With r2SCAN, we obtain for Al2WO6 (P-31m) a shear modulus of 185 GPa and a Young's modulus of 452 GPa.

With r2SCAN, we obtain for Li8TaNb7O24 (R3) a shear modulus of 70 GPa and a Young's modulus of 176 GPa.

Calculations on LiNi4O5 (C2/m) with r2SCAN yield a shear modulus of 96 GPa and a Young's modulus of 246 GPa.

Calculations on CrTaO4 (P2/m) with r²SCAN+U yield a shear modulus of 78 GPa and a Young's modulus of 206 GPa. In experiments on CrTaO4 (alloy, P42/mnm), the shear modulus is 107 GPa and the Young's modulus is 268 GPa.

With r²SCAN+rVV10, we obtain for CsGeCl3 (Cmc21) a shear modulus of 9 GPa and a Young's modulus of 23 GPa.

With r²SCAN+rVV10, we obtain for SrPb4SeS4 (I4/m) a shear modulus of 31 GPa and a Young's modulus of 79 GPa.

Calculations on GeS2 (Cmc21) with r²SCAN+rVV10 yield a shear modulus of 13 GPa and a Young's modulus of 33 GPa. In experiments on GeS2 (amorphous), the shear modulus is 6.06 GPa (glass, listed for glass transition range) and the Young's modulus is 20 GPa.

With r²SCAN+rVV10, we obtain for Nb3TeIBr3Cl3 (P3m1) a shear modulus of 15 GPa and a Young's modulus of 38 GPa.

Calculations on BaS8 (C2/c) with r2SCAN yield a shear modulus of 6 GPa and a Young's modulus of 15 GPa.

Calculations on SiPo2 (P21/c) with r2SCAN yield a shear modulus of 9 GPa and a Young's modulus of 22 GPa.

With r2SCAN, we obtain for TiTa2W2N3 (I4/mmm) a shear modulus of 176 GPa and a Young's modulus of 448 GPa.

With r2SCAN, we obtain for NiPd2Sn4 (R-3m) a shear modulus of 38 GPa and a Young's modulus of 102 GPa.